First-principles data

C$_{4}$GeSi$_{4}$Sn (space group P3m1, no. 156) was studied in PBE, where its unit cell dimension a equals 3.299 Å and its c equals 14.19 Å.

CoPt3Ge2Si2 (space group Pm) was studied in PBEsol, where its unit cell dimension a equals 5.505 Å, its b equals 3.550 Å and its c equals 5.971 Å.

Within PBE, MnNb (space group R$\bar{3}$m, no. 166) is found to have a unit cell dimension a of 2.987 Å, a c of 11.58 Å, a volumetric mass density of 8.231 g/cm³, a mean distance to the closest neighbouring atom of 2.588 Å and a smallest interatomic separation of 2.588 Å.

Within PBEsol, $\mathrm{Ta_{Nb}}$ (next to 1 C and 5 N) in CN$_{2}$Nb$_{3}$ (space group I4/mmm, no. 139) (3.7% Ta-doped) is found to have a unit cell dimension a of 3.111 Å, a c of 13.25 Å, a mean dopant-site bond length (CN = 6) of 2.174 Å and a per-atom volume change ΔV/V$_{0}$ of 0.054 %.

NbReSi (space group P$\bar{6}$2m, no. 189) was studied in r2SCAN, where its unit cell dimension a equals 6.831 Å and its c equals 3.310 Å. As measured, NbReSi (P-62m) has a = 6.719, c = 3.485 Å (hexagonal ZrNiAl-type, 300 K, powder XRD).

Within r2SCAN, $\mathrm{Zn_{Pt}}$ (site 1 of 3) in AlPt$_{3}$ (space group P4/mbm, no. 127) (4.17% Zn-doped) is found to have a unit cell dimension a of 5.454 Å, a c of 7.919 Å and a per-atom volume change ΔV/V$_{0}$ of -0.296 %.

Within PBEsol, zinc silicon nitride (ZnSiN$_{2}$) (space group P3m1, no. 156) is found to have a unit cell dimension a of 3.044 Å and a c of 5.211 Å.

Within PBE, $\mathrm{P_{C}}$ in Al$_{2}$CS (space group R3m, no. 160) (at a (0001) biaxial strain of -3.6% (ordered structure's axes), site fraction 1/7) is found to have a unit cell dimension a of 3.332 Å, a c of 18.67 Å, a mean dopant-site bond length (CN = 4) of 2.274 Å and a per-atom volume change ΔV/V$_{0}$ of 0.876 %.

Within PBEsol, MgAl3 (space group Cmmm) is found to have a unit cell dimension a of 5.823 Å, a b of 8.181 Å and a c of 2.940 Å.

Within PBEsol, Ba3TiFe2O9 (space group P-3m1) is found to have a unit cell dimension a of 5.612 Å and a c of 13.63 Å.

Within PBEsol, InGa2PSb2 (space group Imm2) is found to have a unit cell dimension a of 4.245 Å, a b of 4.281 Å, a c of 18.10 Å, a volumetric mass density of 5.338 g/cm³, a mean distance to the closest neighbouring atom of 2.561 Å and a smallest interatomic separation of 2.457 Å.

Within PBEsol, hcp copper is found to have a unit cell dimension a of 2.525 Å and a c of 4.120 Å.

Within PBE+D3(BJ), MoS$_{6}$W$_{2}$ (space group Cm, no. 8) is found to have a unit cell dimension a of 16.40 Å, a b of 3.157 Å, a c of 6.296 Å, a volumetric mass density of 6.982 g/cm³, a mean distance to the closest neighbouring atom of 2.403 Å and an interaxial angle β in the conventional cell of 106.8 °.

Within PBE, $\mathrm{In_{Si}}$ in C$_{2}$PbSi (space group P$\bar{4}$m2, no. 115) (on 1 of 8 sublattice sites) is found to have a unit cell dimension a of 3.428 Å, a c of 4.950 Å, a mean dopant-site bond length (CN = 4) of 2.251 Å and a per-atom volume change ΔV/V$_{0}$ of 3.209 %.

Within PBE, Al$_{2}$Ga$_{2}$GeO$_{8}$ (space group C2/m, no. 12) is found to have a unit cell dimension a of 12.24 Å, a b of 3.005 Å and a c of 9.381 Å.

Cd$_{4}$P$_{3}$Rb (space group C2/m, no. 12) was studied in PBE, where its unit cell dimension a equals 7.642 Å, its b equals 4.415 Å, its c equals 12.60 Å, its volumetric mass density equals 5.011 g/cm³, its mean distance to the closest neighbouring atom equals 2.737 Å and its mean interatomic distance between phosphorus and its 4 nearest neighbouring atoms equals 2.660 Å.